HSEsol run on intermetallic Mg6Ir2Cu in No. 164 finished: DOS within ~0.2 eV of EF = 0.356 states/eV per atom
GGA-PBEsol run on intermetallic LaYCdZn in No. 99 finished: V/N = 25.0 A^3/atom
r²SCAN run on RbCs2AsF6 in No. 225, +0.8% uniaxial strain along [110] finished: calculated direct band gap = 4.973 eV
SevenNet-l3i5 (machine-learned potential) run on LaCuZnGe2 (lanthanum copper zinc germanide) in No. 119 finished: frequency of the lowest Γ-point optical mode (negative values denote imaginary frequencies) = -38.35 1/cm
EV93 run on CdS (cadmium sulfide) in No. 186, at 6 GPa finished: calculated E_gap = 2.11 eV [measured: CdS (sphalerite, F-43m) at ambient pressure: band gap 2.42 eV (298 K)]
optB86b-vdW run on PtSnTiHfSe8 in No. 10 finished: DOS within ~0.4 eV of EF = 0.304 states/eV per atom
HSE06 run on GaIn4AsSb4 in No. 160 finished: DOS within ~0.2 eV of EF = 0.021 states/eV per atom
HLE17 run on Ca4SiGe in R-3m (remark: doubtful) finished: hole eff. mass (directional harmonic avg.) = 0.832 mₑ
optB88-vdW run on TiWCoCu in Pmmm, -1% uniaxial strain along [001] finished: V/N = 13.4 A^3/atom
rVV10 run on SbBr3 in No. 2, at 1 GPa finished: maximum first-shell Br–neighbour separation r_max = 2.861 Å, relative volume variation = -5.696 %
MACE-MPA-0 (machine-learned potential) run on intermetallic LaYBi2 in No. 166, -0.5% biaxial strain in the (10-10) plane (remark: without LO-TO splitting) finished: highest Γ-point phonon frequency = 155 1/cm
r²SCAN+D4 run on Ga5AlN6 (gallium aluminum nitride) in No. 65 finished: calculated direct band gap = 2.015 eV
AM05 run on intermetallic CrSn4 in No. 229, on the lattice of CrAl4 (remark: without LO-TO splitting) finished: highest Γ-point phonon frequency = 422 1/cm
PET-OMat-S (machine-learned potential) run on Na2K4PSb in No. 187 finished: bulk modulus B = 15 GPa
SevenNet-l3i5 (machine-learned potential) run on ordered Fe5Si0.5Ge0.5 in No. 12 finished: shear modulus (VRH average) = 60.38 GPa, Hill Young's modulus EH = 163.1 GPa, highest zone-center phonon frequency of the computed cell = 329.8 1/cm, enthalpy of mixing ΔH_mix from the P-3m1 end members Fe5Si and Fe5Ge = 0.736 meV/atom, Poisson's ratio (Hill) = 0.351, polycrystalline longitudinal sound velocity = 5.734 km/s
HSE06 run on intermetallic ZrCu2Ga in No. 225, -2.25% uniaxial strain along [111], other dimensions held finished: calculated E_gap = 0.00 eV
SOGGA11-X run on In2GaAl3Sb6 (indium gallium aluminum antimonide) in No. 21 finished: calculated E_gap = 2.58 eV
PET-OMAD-S (machine-learned potential) run on ZrMgSi (zirconium magnesium silicide) in No. 187 (remark: doubtful: it relaxed to a cell whose proportions differ from the given one's by over 8%) finished: formation energy from the elements = -0.29 eV/atom
GGA-PBEsol run on HgZn2PbSe2Te2 in No. 8 finished: hole eff. mass (directional harmonic avg.) = 0.684 mₑ, shear modulus (VRH average) = 10.91 GPa, Hill Young's modulus EH = 29.21 GPa, Poisson's ratio (Hill) = 0.339, polycrystalline longitudinal sound velocity = 2.553 km/s
DD-RSH-CAM run on K2ScH5 in P4/mmm finished: calculated E_gap = 5.85 eV
r²SCAN run on RuFrCl2F4 in No. 2 (remark: not the ground state) finished: bulk modulus B = 12 GPa
r²SCAN run on SrYAl4 in F-43m, -0.5% biaxial strain in the (110) plane finished: frequency of the lowest Γ-point optical mode (negative values denote imaginary frequencies) = 142.0 1/cm
PBEsol+DMFT run on LiNbO3-type TiMgO3 in No. 161 finished: highest long-lived on-site d-electron moment in the paramagnetic (PM) phase = 0.031 Bohr magnetons, max. instantaneous d moment = 1.172 Bohr magnetons
GGA-PBEsol run on ScVO4 (scandium vanadium oxide) in No. 13, at 12 GPa (remark: without LO-TO splitting) finished: highest Γ-point phonon frequency = 884 1/cm [measured: ScVO4 (I41/a) at ambient pressure: highest zone-centre phonon 826.1 cm⁻¹ (powder, Raman)]